Computed values

When tetraiodogermane (I4̄3m) is calculated with r2SCAN+rVV10, the average volume per atom is 49 Å3/atom. In the lab, GeI4 (Pa-3) shows a volume of 42.02 Å³/atom (diffraction).

We ran r2SCAN on barium tantalum molybdenum oxide (Ba₂TaMoO₆) (P4/mmm) and found that its maximum atomic magnetic moment μ_max is 1.07 μ_B, its spontaneous magnetization is 0.00 T, its absolute DOS spin polarization at EF is 0.0 % and its magnetic energy difference ΔE = E_other − EFM (lowest-energy other order) is -295 meV per magnetic atom.

When scheelite-type thorium orthogermanate is calculated with PBE0, the ΔEf is -2.9 eV per atom.

When At1 Ba1 H1 (Pnma) is calculated with r2SCAN+rVV10, the net spin moment is 0.0 μB/atom.

We ran HSE06 on Ca2CdSb2 (Pnma) and found that its calculated smallest direct band-gap energy Eg,dir is 0.77 eV.

When silver lead rhenium oxide (AgPb₂ReO₆) (P1̄) is calculated with r2SCAN, the ΔEf is -1.4 eV per atom.

When intermetallic Rh₃Pd₂In₆ (P4/mmm) is calculated with PBE, the average volume per atom is 19 Å3/atom.

We ran r2SCAN+U on nickel palladium fluoride (NiPd₂F₉) (P321) and found that its ΔEf is -1.6 eV per atom.

When OsAl2 (I4/mmm) (no spin) is calculated with r2SCAN, the calculated smallest direct band-gap energy Eg,dir is 1.46 eV.

When intermetallic Li₃GaSn₂ (I4₁/amd) is calculated with r2SCAN, the average volume per atom is 19 Å3/atom.

We ran r2SCAN+rVV10 on B2O3 (P21) and found that its modulus of rigidity is 64 GPa and its E-modulus is 150 GPa. In experiments on B2O3 (amorphous), the shear modulus is 6.4 GPa (solid-like (unrelaxed) modulus of the glass) and the Young's modulus is 17 GPa.

We ran r2SCAN on cerium niobium oxide (CeNb₃O₉) (I4mm) and found that its maximum atomic magnetic moment μ_max is 0.90 μ_B, its spontaneous magnetization is 0.00 T and its magnetic energy difference ΔE = E_other − EFM (lowest-energy other order) is -4 meV per magnetic atom.

We ran r2SCAN on copper zirconium fluoride (Cu₃ZrF₁₃) (Cm) and found that its net spin moment is 0.4 μB/atom.

When scandium chloride (Sc₉Cl₁₁) (Amm2) is calculated with r2SCAN, the ΔEf is -1.8 eV per atom.

When RbGd3N2F4 (P-3m1) is calculated with r2SCAN+rVV10, the crystallographic density Dx is 6.91 g/cm^3, the energy above the convex hull of competing phases is 150 meV/atom and the atomization energy per atom is 5.68 eV per atom.

When half-Heusler TaCoSn (F4̄3m) is calculated with r2SCAN+rVV10, the modulus of rigidity is 98 GPa and the E-modulus is 249 GPa.